Calculated properties

Compound	Space group	System	Functional	Remark	Computed bandgap [eV]	measured
Hf3NSi4Zr2	R3m, #160	-	vdW-DF	-	0.00	-
titanium tin selenide TiSnSe4	-	2D sheet, +0.8% biaxial strain in its plane	PBEsol	-	0.00	-
TaReSi	Ima2	+0.5% biaxial strain in the (100) plane	r²SCAN	-	0.00	unstrained TaReSi (Ima2): band gap 0 eV (a metal, no gap)
magnesium zinc oxide MgZn2O3	P-3m1, #164	-	LDA	-	1.90	MgZn2O3 (alloy, P63mc): band gap 3.99 eV (film, optical transmission)
nickel cadmium oxide NiCdO4	Imma, #74	at 3 GPa	PBEsol	-	0.00	-
W3MoSe8	P-6m2	-0.5% biaxial strain in the (0001) plane	HSE06@PBE	-	1.23	-
mercury magnesium selenide HgMgSe2	P3m1, #156	-	HSE06	-	1.16	-
PdNiIn2	P21/m	-	LDA	-	0.00	-
hafnium zirconium niobium nitride Hf3ZrNb2N6	P3m1, #156	-1.2% biaxial strain in the (0001) plane	r²SCAN	-	0.00	-
8H-CSi	-	-4.5% uniaxial strain along [0001]	HSE06+D4	-	2.29	unstrained CSi (8H, P63mc): band gap 2.86 eV (indirect, exciton gap)
S3SeSn2	Imm2, #44	+0.75% biaxial strain in the (001) plane	mBJ	-	1.50	-
diamond-cubic Ge	Fd-3m	-	HSE06	-	0.34	-
intermetallic Zr2Rh	I4/mcm, #140	-2.25% biaxial strain in the (001) plane	LAK	-	0.00	unstrained Zr2Rh (I4/mcm): band gap 0 eV (a metal, no gap)
GeN4Si2	P21/m, #11	+2% uniaxial strain along [010], other dimensions held	HSE06@PBE	-	4.92	-
CoSe	P63/mmc	-1.2% uniaxial strain along [0001]	PBE	-	0.00	-
BN2Na3	P21/c, #14	+1.6% biaxial strain in the (100) plane	revTPSS	-	1.75	-
AlC4SiV6	P-6m2, #187	-	AM05	-	0.00	-
intermetallic Mn3Co3Pt2	P4mm, #99	-1.2% uniaxial strain along [110]	LDA	not the ground state	0.00	-
L21 GaMnNi2	-	+1% biaxial strain in the (001) plane	PBEsol	-	0.00	unstrained GaMnNi2 (phase not stated): band gap 0 eV (metallic, no gap)
h-BN	P63/mmc, #194	-2% biaxial strain in the (0001) plane	LDA	-	3.49	unstrained BN (hexagonal, P63/mmc): band gap 6.4 eV (approximate)
PbSiGe2	P-4m2	+1% biaxial strain in the (001) plane	rev-vdW-DF2	-	0.00	-
As3Ga5InP3	Pm, #6	+3% uniaxial strain along [001]	PBEsol	-	0.44	-
intermetallic MnCoGa2	I4/mmm, #139	-2.25% uniaxial strain along [001], other dimensions held	PBE	-	0.00	-
HfSe2Te2Zr	-	2D sheet, +1.6% biaxial strain in its plane	HSE06	-	0.42	-
HfS2Se2Sn	P2/m, #10	-	LDA (VWN)	-	0.00	-
RuPt	P-6m2	at 8 GPa	AM05	-	0.00	-
scandium nitride ScN	P63/mmc, #194	-	PBE	-	0.38	ScN (rock salt, Fm-3m): band gap 1.2 eV (ARPES)
Ge3N8Sn3	Pm, #6	-	PBE	-	0.84	-
Cs2SnSe3	C2/m	-	AM05	-	1.83	-
Zn5S4Se	R3m	-	PBEsol	-	1.56	-
Bi2GeTe4	R-3m, #166	-3% biaxial strain in the (0001) plane, other dimensions held	rVV10	-	0.45	unstrained Bi2GeTe4 (trigonal, R-3m): band gap 0.19 eV
Cd2S2SeZn	Imm2, #44	-1.2% uniaxial strain along [010]	revPBE	-	1.28	-